Simulation summary

We ran Boltzmann equation in r²SCAN on CuAuGa$_2$Te$_4$ [#7] (temperature: 300) and found that its lattice thermal conductivity (κ$_{xx}$ + κ$_{yy}$ + κ$_{zz}$)/3 at 300 K (r2SCAN, BTE) is 1.15 W/m·K, its lowest directional κ$_L$ at 300 K (r2SCAN, phonon BTE) is 1.01 W/m·K, its anisotropy factor κ$_{lat}$(max)/κ$_{lat}$(min) at T = 300 K from the BTE with the r2SCAN meta-GGA is 1.28, its r2SCAN BTE mode-averaged phonon linewidth normalized by frequency at 300 K is 3.73 % and its r2SCAN BTE coherent share of κ$_{lat}$ at 300 K is 9.67 %. When GeAsTe [#52] (temperature: 300) is calculated with Boltzmann equation in r²SCAN+rVV10 (remark: relaxed again to a c axis 7% longer than its try's), the lattice thermal conductivity (κ$_{xx}$ + κ$_{yy}$ + κ$_{zz}$)/3 at 300 K (r2SCAN, BTE) is 2.28 W/m·K, the lowest directional κ$_L$ at 300 K (r2SCAN, phonon BTE) is 0.56 W/m·K, the anisotropy factor κ$_{lat}$(max)/κ$_{lat}$(min) at T = 300 K from the BTE with the r2SCAN meta-GGA is 5.83, the r2SCAN BTE mode-averaged phonon linewidth normalized by frequency at 300 K is 0.85 % and the r2SCAN BTE coherent share of κ$_{lat}$ at 300 K is 3.46 %. When Cs2CdSnTe4 [I-42m] (temperature: 300) is calculated with Boltzmann equation in r²SCAN+rVV10, the lattice thermal conductivity (κ$_{xx}$ + κ$_{yy}$ + κ$_{zz}$)/3 at 300 K (r2SCAN, BTE) is 0.94 W/m·K, the lowest directional κ$_L$ at 300 K (r2SCAN, phonon BTE) is 0.72 W/m·K, the anisotropy factor κ$_{lat}$(max)/κ$_{lat}$(min) at T = 300 K from the BTE with the r2SCAN meta-GGA is 1.92, the mean relative phonon linewidth at 300 K (dispersion-corrected r2SCAN) is 2.4 % and the coherence fraction κ$_C$/(κ$_P$ + κ$_C$) at 300 K in vdW-corrected r2SCAN is 7.00 %. When Zn$_2$SiS$_2$ [#44] (temperature: 300, grain: 20) is calculated with Boltzmann equation in r²SCAN, the lattice thermal conductivity (κ$_{xx}$ + κ$_{yy}$ + κ$_{zz}$)/3 at 300 K (r2SCAN, BTE) is 12.70 W/m·K, the lowest directional κ$_L$ at 300 K (r2SCAN, phonon BTE) is 11.32 W/m·K, the anisotropy factor κ$_{lat}$(max)/κ$_{lat}$(min) at T = 300 K from the BTE with the r2SCAN meta-GGA is 1.24, the r2SCAN BTE mode-averaged phonon linewidth normalized by frequency at 300 K is 1.59 %, the r2SCAN BTE coherent share of κ$_{lat}$ at 300 K is 1.32 % and the mean phonon thermal conductivity κ$_{ph}$ at 300 K and 20 nm grain size calculated with the r2SCAN functional is 2.4 W/m·K. When Pb$_3$BiNiNb$_3$O$_{13}$ [#7] (temperature: 300) is calculated with Boltzmann equation in r²SCAN (remark: without scattering by spins), the lattice thermal conductivity (κ$_{xx}$ + κ$_{yy}$ + κ$_{zz}$)/3 at 300 K (r2SCAN, BTE) is 0.98 W/m·K, the lowest directional κ$_L$ at 300 K (r2SCAN, phonon BTE) is 0.84 W/m·K and the anisotropy factor κ$_{lat}$(max)/κ$_{lat}$(min) at T = 300 K from the BTE with the r2SCAN meta-GGA is 1.27. We ran Boltzmann equation in r²SCAN on Pb$_4$Sn$_2$TaSbO$_{13}$ [#4] (temperature: 300) and found that its lattice thermal conductivity (κ$_{xx}$ + κ$_{yy}$ + κ$_{zz}$)/3 at 300 K (r2SCAN, BTE) is 0.97 W/m·K, its lowest directional κ$_L$ at 300 K (r2SCAN, phonon BTE) is 0.88 W/m·K, its anisotropy factor κ$_{lat}$(max)/κ$_{lat}$(min) at T = 300 K from the BTE with the r2SCAN meta-GGA is 1.16, its r2SCAN average phonon linewidth-to-frequency ratio at 300 K is 6.5 % and its wave-like tunneling fraction of the lattice thermal conductivity at 300 K calculated with r2SCAN is 67 %. We ran Boltzmann equation in r²SCAN on AgGa$_2$Si$_2$As$_5$ [#5] (temperature: 300, grain: 50) and found that its lattice thermal conductivity (κ$_{xx}$ + κ$_{yy}$ + κ$_{zz}$)/3 at 300 K (r2SCAN, BTE) is 8.31 W/m·K, its lowest directional κ$_L$ at 300 K (r2SCAN, phonon BTE) is 8.23 W/m·K, its anisotropy factor κ$_{lat}$(max)/κ$_{lat}$(min) at T = 300 K from the BTE with the r2SCAN meta-GGA is 1.02, its r2SCAN BTE mode-averaged phonon linewidth normalized by frequency at 300 K is 0.77 %, its r2SCAN BTE coherent share of κ$_{lat}$ at 300 K is 0.99 % and its mean phonon thermal conductivity κ$_{ph}$ at 300 K and 50 nm grain size calculated with the r2SCAN functional is 2.5 W/m·K. When barium manganite [#185] (temperature: 300) is calculated with Boltzmann equation in r²SCAN (remark: without scattering by spins), the lattice thermal conductivity (κ$_{xx}$ + κ$_{yy}$ + κ$_{zz}$)/3 at 300 K (r2SCAN, BTE) is 10.70 W/m·K, the lattice thermal conductivity along the least conductive direction at 300 K (r2SCAN) is 1.98 W/m·K and the lattice thermal conductivity anisotropy κ$_{max}$/κ$_{min}$ at 300 K (r2SCAN) is 14.2. We ran Boltzmann equation in r²SCAN on CaAl$_9$Bi$_2$Sb$_7$Te [#160] (temperature: 300) and found that its lattice thermal conductivity (κ$_{xx}$ + κ$_{yy}$ + κ$_{zz}$)/3 at 300 K (r2SCAN, BTE) is 12.76 W/m·K, its lowest directional κ$_L$ at 300 K (r2SCAN, phonon BTE) is 4.24 W/m·K, its anisotropy factor κ$_{lat}$(max)/κ$_{lat}$(min) at T = 300 K from the BTE with the r2SCAN meta-GGA is 4.02, its r2SCAN BTE mode-averaged phonon linewidth normalized by frequency at 300 K is 0.32 % and its r2SCAN BTE coherent share of κ$_{lat}$ at 300 K is 1.10 %. We ran Boltzmann equation in r²SCAN on 3R-LaCuO$_2$ (temperature: 300) and found that its lattice thermal conductivity (κ$_{xx}$ + κ$_{yy}$ + κ$_{zz}$)/3 at 300 K (r2SCAN, BTE) is 15.15 W/m·K, its lowest directional κ$_L$ at 300 K (r2SCAN, phonon BTE) is 12.47 W/m·K, its anisotropy factor κ$_{lat}$(max)/κ$_{lat}$(min) at T = 300 K from the BTE with the r2SCAN meta-GGA is 1.65, its r2SCAN BTE mode-averaged phonon linewidth normalized by frequency at 300 K is 2.58 % and its r2SCAN BTE coherent share of κ$_{lat}$ at 300 K is 0.98 %. We ran Boltzmann equation in r²SCAN on PbHfSiO$_5$ [#2] (temperature: 300) and found that its lattice thermal conductivity (κ$_{xx}$ + κ$_{yy}$ + κ$_{zz}$)/3 at 300 K (r2SCAN, BTE) is 2.04 W/m·K, its lowest directional κ$_L$ at 300 K (r2SCAN, phonon BTE) is 1.69 W/m·K, its anisotropy factor κ$_{lat}$(max)/κ$_{lat}$(min) at T = 300 K from the BTE with the r2SCAN meta-GGA is 1.48, its r2SCAN average phonon linewidth-to-frequency ratio at 300 K is 2.8 % and its r2SCAN BTE coherent share of κ$_{lat}$ at 300 K is 16.98 %. When HfZr2Ta2O11 [C2] (temperature: 300) is calculated with Boltzmann equation in r²SCAN, the lattice thermal conductivity (κ$_{xx}$ + κ$_{yy}$ + κ$_{zz}$)/3 at 300 K (r2SCAN, BTE) is 7.39 W/m·K, the lattice thermal conductivity along the least conductive direction at 300 K (r2SCAN) is 2.19 W/m·K, the lattice thermal conductivity anisotropy κ$_{max}$/κ$_{min}$ at 300 K (r2SCAN) is 4.6, the r2SCAN average phonon linewidth-to-frequency ratio at 300 K is 2.3 % and the r2SCAN BTE coherent share of κ$_{lat}$ at 300 K is 7.80 %. When Mg$_3$VS$_4$ [#123] (temperature: 300, grain: 20) is calculated with Boltzmann equation in r²SCAN+rVV10 (remark: without scattering by spins), the lattice thermal conductivity (κ$_{xx}$ + κ$_{yy}$ + κ$_{zz}$)/3 at 300 K (r2SCAN, BTE) is 16.81 W/m·K, the lowest directional κ$_L$ at 300 K (r2SCAN, phonon BTE) is 11.58 W/m·K, the anisotropy factor κ$_{lat}$(max)/κ$_{lat}$(min) at T = 300 K from the BTE with the r2SCAN meta-GGA is 1.68 and the orientationally averaged lattice contribution to the thermal conductivity for a crystallite size of 20 nm at 300 K (vdW-corrected r2SCAN) is 6.5 W/m·K. We ran Boltzmann equation in r²SCAN on ScSbO$_4$ [#65] (temperature: 300) and found that its lattice thermal conductivity (κ$_{xx}$ + κ$_{yy}$ + κ$_{zz}$)/3 at 300 K (r2SCAN, BTE) is 33.50 W/m·K, its lowest directional κ$_L$ at 300 K (r2SCAN, phonon BTE) is 19.68 W/m·K, its anisotropy factor κ$_{lat}$(max)/κ$_{lat}$(min) at T = 300 K from the BTE with the r2SCAN meta-GGA is 2.60, its r2SCAN BTE mode-averaged phonon linewidth normalized by frequency at 300 K is 0.90 % and its r2SCAN BTE coherent share of κ$_{lat}$ at 300 K is 1.00 %. We ran Boltzmann equation in r²SCAN on Zn$_4$Be$_{13}$S$_{16}$ [#5] (temperature: 300) and found that its lattice thermal conductivity (κ$_{xx}$ + κ$_{yy}$ + κ$_{zz}$)/3 at 300 K (r2SCAN, BTE) is 19.24 W/m·K, its r2SCAN average phonon linewidth-to-frequency ratio at 300 K is 0.9 % and its r2SCAN BTE coherent share of κ$_{lat}$ at 300 K is 4.07 %. When Li$_2$HfTiRh$_2$GeSi [#160] (temperature: 300) is calculated with Boltzmann equation in r²SCAN, the lattice thermal conductivity (κ$_{xx}$ + κ$_{yy}$ + κ$_{zz}$)/3 at 300 K (r2SCAN, BTE) is 10.74 W/m·K, the lowest directional κ$_L$ at 300 K (r2SCAN, phonon BTE) is 9.24 W/m·K, the anisotropy factor κ$_{lat}$(max)/κ$_{lat}$(min) at T = 300 K from the BTE with the r2SCAN meta-GGA is 1.24, the r2SCAN BTE mode-averaged phonon linewidth normalized by frequency at 300 K is 0.70 % and the r2SCAN BTE coherent share of κ$_{lat}$ at 300 K is 1.26 %. We ran Boltzmann equation in r²SCAN+rVV10 on HgCd7S16 [R-3] (temperature: 300) and found that its lattice thermal conductivity (κ$_{xx}$ + κ$_{yy}$ + κ$_{zz}$)/3 at 300 K (r2SCAN, BTE) is 1.55 W/m·K, its lowest directional κ$_L$ at 300 K (r2SCAN, phonon BTE) is 1.52 W/m·K, its anisotropy factor κ$_{lat}$(max)/κ$_{lat}$(min) at T = 300 K from the BTE with the r2SCAN meta-GGA is 1.07, its r2SCAN BTE mode-averaged phonon linewidth normalized by frequency at 300 K is 4.23 % and its r2SCAN BTE coherent share of κ$_{lat}$ at 300 K is 18.30 %. We ran Boltzmann equation in r²SCAN+rVV10 on cadmium diarsenide [#98] (temperature: 300) and found that its lattice thermal conductivity (κ$_{xx}$ + κ$_{yy}$ + κ$_{zz}$)/3 at 300 K (r2SCAN, BTE) is 3.53 W/m·K, its lowest directional κ$_L$ at 300 K (r2SCAN, phonon BTE) is 2.67 W/m·K, its anisotropy factor κ$_{lat}$(max)/κ$_{lat}$(min) at T = 300 K from the BTE with the r2SCAN meta-GGA is 1.98, its r2SCAN BTE mode-averaged phonon linewidth normalized by frequency at 300 K is 1.84 % and its r2SCAN BTE coherent share of κ$_{lat}$ at 300 K is 2.58 %. When Cu$_4$MgNb$_2$Te$_8$ [#21] (temperature: 300) is calculated with Boltzmann equation in r²SCAN, the lattice thermal conductivity (κ$_{xx}$ + κ$_{yy}$ + κ$_{zz}$)/3 at 300 K (r2SCAN, BTE) is 2.79 W/m·K, the lowest directional κ$_L$ at 300 K (r2SCAN, phonon BTE) is 1.10 W/m·K, the anisotropy factor κ$_{lat}$(max)/κ$_{lat}$(min) at T = 300 K from the BTE with the r2SCAN meta-GGA is 3.62, the r2SCAN BTE mode-averaged phonon linewidth normalized by frequency at 300 K is 1.30 % and the r2SCAN BTE coherent share of κ$_{lat}$ at 300 K is 2.00 %. We ran Boltzmann equation in r²SCAN on GaAl$_3$O$_6$ [#146] (temperature: 300, grain: 20) and found that its lattice thermal conductivity (κ$_{xx}$ + κ$_{yy}$ + κ$_{zz}$)/3 at 300 K (r2SCAN, BTE) is 18.58 W/m·K, its lowest directional κ$_L$ at 300 K (r2SCAN, phonon BTE) is 18.10 W/m·K, its anisotropy factor κ$_{lat}$(max)/κ$_{lat}$(min) at T = 300 K from the BTE with the r2SCAN meta-GGA is 1.08, its r2SCAN BTE mode-averaged phonon linewidth normalized by frequency at 300 K is 1.01 %, its r2SCAN BTE coherent share of κ$_{lat}$ at 300 K is 2.42 % and its mean phonon thermal conductivity κ$_{ph}$ at 300 K and 20 nm grain size calculated with the r2SCAN functional is 5.9 W/m·K. When Au$_3$NbTe$_4$ [#215] (temperature: 300) is calculated with Boltzmann equation in r²SCAN+rVV10, the lattice thermal conductivity (κ$_{xx}$ + κ$_{yy}$ + κ$_{zz}$)/3 at 300 K (r2SCAN, BTE) is 2.64 W/m·K, the lowest directional κ$_L$ at 300 K (r2SCAN, phonon BTE) is 2.64 W/m·K, the anisotropy factor κ$_{lat}$(max)/κ$_{lat}$(min) at T = 300 K from the BTE with the r2SCAN meta-GGA is 1.00, the r2SCAN BTE mode-averaged phonon linewidth normalized by frequency at 300 K is 2.76 % and the r2SCAN BTE coherent share of κ$_{lat}$ at 300 K is 1.82 %. We ran Boltzmann equation in r²SCAN+rVV10 on zinc tin antimonide [#122] (temperature: 300) and found that its lattice thermal conductivity (κ$_{xx}$ + κ$_{yy}$ + κ$_{zz}$)/3 at 300 K (r2SCAN, BTE) is 12.41 W/m·K, its lowest directional κ$_L$ at 300 K (r2SCAN, phonon BTE) is 11.99 W/m·K, its anisotropy factor κ$_{lat}$(max)/κ$_{lat}$(min) at T = 300 K from the BTE with the r2SCAN meta-GGA is 1.05, its r2SCAN BTE mode-averaged phonon linewidth normalized by frequency at 300 K is 0.82 % and its r2SCAN BTE coherent share of κ$_{lat}$ at 300 K is 1.42 %. Experimentally, it has a thermal conductivity of 4.1 W/(m K) (polycrystal, 85% dense, 295 K, less the electrons' part, laser flash). When Cu3Au3Nb2Se8 [R3m] (temperature: 300) is calculated with Boltzmann equation in r²SCAN, the lattice thermal conductivity (κ$_{xx}$ + κ$_{yy}$ + κ$_{zz}$)/3 at 300 K (r2SCAN, BTE) is 0.53 W/m·K, the lowest directional κ$_L$ at 300 K (r2SCAN, phonon BTE) is 0.50 W/m·K, the anisotropy factor κ$_{lat}$(max)/κ$_{lat}$(min) at T = 300 K from the BTE with the r2SCAN meta-GGA is 1.19, the r2SCAN BTE mode-averaged phonon linewidth normalized by frequency at 300 K is 4.27 % and the r2SCAN BTE coherent share of κ$_{lat}$ at 300 K is 15.68 %. We ran Boltzmann equation in r²SCAN on NaCoMnGeO$_6$ [#149] (temperature: 300) (remark: without scattering by spins) and found that its lattice thermal conductivity (κ$_{xx}$ + κ$_{yy}$ + κ$_{zz}$)/3 at 300 K (r2SCAN, BTE) is 13.53 W/m·K, its lattice thermal conductivity along the least conductive direction at 300 K (r2SCAN) is 1.41 W/m·K and its lattice thermal conductivity anisotropy κ$_{max}$/κ$_{min}$ at 300 K (r2SCAN) is 13.9. We ran Boltzmann equation in r²SCAN on Cs$_2$Hf$_6$O$_{13}$ [#12] (temperature: 300) and found that its lattice thermal conductivity (κ$_{xx}$ + κ$_{yy}$ + κ$_{zz}$)/3 at 300 K (r2SCAN, BTE) is 4.78 W/m·K, its lattice thermal conductivity along the least conductive direction at 300 K (r2SCAN) is 2.60 W/m·K, its lattice thermal conductivity anisotropy κ$_{max}$/κ$_{min}$ at 300 K (r2SCAN) is 2.7, its r2SCAN average phonon linewidth-to-frequency ratio at 300 K is 1.6 % and its r2SCAN BTE coherent share of κ$_{lat}$ at 300 K is 6.14 %. When Ge$_2$SiO$_6$ [#136] (temperature: 300, grain: 20) is calculated with Boltzmann equation in r²SCAN, the lattice thermal conductivity (κ$_{xx}$ + κ$_{yy}$ + κ$_{zz}$)/3 at 300 K (r2SCAN, BTE) is 36.44 W/m·K, the lowest directional κ$_L$ at 300 K (r2SCAN, phonon BTE) is 33.47 W/m·K, the anisotropy factor κ$_{lat}$(max)/κ$_{lat}$(min) at T = 300 K from the BTE with the r2SCAN meta-GGA is 1.27, the r2SCAN BTE mode-averaged phonon linewidth normalized by frequency at 300 K is 0.74 %, the r2SCAN BTE coherent share of κ$_{lat}$ at 300 K is 1.36 % and the mean phonon thermal conductivity κ$_{ph}$ at 300 K and 20 nm grain size calculated with the r2SCAN functional is 10.2 W/m·K. When zinc silicate [#122] (temperature: 300) is calculated with Boltzmann equation in r²SCAN, the lattice thermal conductivity (κ$_{xx}$ + κ$_{yy}$ + κ$_{zz}$)/3 at 300 K (r2SCAN, BTE) is 10.56 W/m·K, the lowest directional κ$_L$ at 300 K (r2SCAN, phonon BTE) is 10.28 W/m·K, the anisotropy factor κ$_{lat}$(max)/κ$_{lat}$(min) at T = 300 K from the BTE with the r2SCAN meta-GGA is 1.08, the r2SCAN BTE mode-averaged phonon linewidth normalized by frequency at 300 K is 1.31 % and the r2SCAN BTE coherent share of κ$_{lat}$ at 300 K is 2.48 %. When Ag$_3$B$_5$O$_9$ [#19] (temperature: 300) is calculated with Boltzmann equation in r²SCAN, the lattice thermal conductivity (κ$_{xx}$ + κ$_{yy}$ + κ$_{zz}$)/3 at 300 K (r2SCAN, BTE) is 1.10 W/m·K, the lowest directional κ$_L$ at 300 K (r2SCAN, phonon BTE) is 0.78 W/m·K, the anisotropy factor κ$_{lat}$(max)/κ$_{lat}$(min) at T = 300 K from the BTE with the r2SCAN meta-GGA is 1.77, the r2SCAN average phonon linewidth-to-frequency ratio at 300 K is 4.1 % and the wave-like tunneling fraction of the lattice thermal conductivity at 300 K calculated with r2SCAN is 62 %. We ran Boltzmann equation in r²SCAN+rVV10 on CsNa$_2$Sn$_3$Sb$_3$ [#156] (temperature: 300) and found that its lattice thermal conductivity (κ$_{xx}$ + κ$_{yy}$ + κ$_{zz}$)/3 at 300 K (r2SCAN, BTE) is 1.00 W/m·K, its lowest directional κ$_L$ at 300 K (r2SCAN, phonon BTE) is 0.57 W/m·K, its anisotropy factor κ$_{lat}$(max)/κ$_{lat}$(min) at T = 300 K from the BTE with the r2SCAN meta-GGA is 2.12, its r2SCAN BTE mode-averaged phonon linewidth normalized by frequency at 300 K is 4.34 % and its r2SCAN BTE coherent share of κ$_{lat}$ at 300 K is 9.75 %. We ran Boltzmann equation in r²SCAN on Be$_2$B$_2$O$_5$ [#44] (temperature: 300) and found that its lattice thermal conductivity (κ$_{xx}$ + κ$_{yy}$ + κ$_{zz}$)/3 at 300 K (r2SCAN, BTE) is 80.01 W/m·K, its lattice thermal conductivity along the least conductive direction at 300 K (r2SCAN) is 45.83 W/m·K, its lattice thermal conductivity anisotropy κ$_{max}$/κ$_{min}$ at 300 K (r2SCAN) is 3.1, its r2SCAN average phonon linewidth-to-frequency ratio at 300 K is 0.5 % and its r2SCAN BTE coherent share of κ$_{lat}$ at 300 K is 0.50 %. When BaCu$_2$SiTe$_4$ [#9] (temperature: 300) is calculated with Boltzmann equation in r²SCAN+rVV10, the lattice thermal conductivity (κ$_{xx}$ + κ$_{yy}$ + κ$_{zz}$)/3 at 300 K (r2SCAN, BTE) is 0.82 W/m·K, the lowest directional κ$_L$ at 300 K (r2SCAN, phonon BTE) is 0.65 W/m·K, the anisotropy factor κ$_{lat}$(max)/κ$_{lat}$(min) at T = 300 K from the BTE with the r2SCAN meta-GGA is 1.40, the r2SCAN BTE mode-averaged phonon linewidth normalized by frequency at 300 K is 7.01 % and the r2SCAN BTE coherent share of κ$_{lat}$ at 300 K is 18.81 %. We ran Boltzmann equation in r²SCAN on Mg$_6$CdO$_7$ [#166] (temperature: 300) and found that its lattice thermal conductivity (κ$_{xx}$ + κ$_{yy}$ + κ$_{zz}$)/3 at 300 K (r2SCAN, BTE) is 14.73 W/m·K, its r2SCAN average phonon linewidth-to-frequency ratio at 300 K is 1.2 % and its r2SCAN BTE coherent share of κ$_{lat}$ at 300 K is 9.34 %.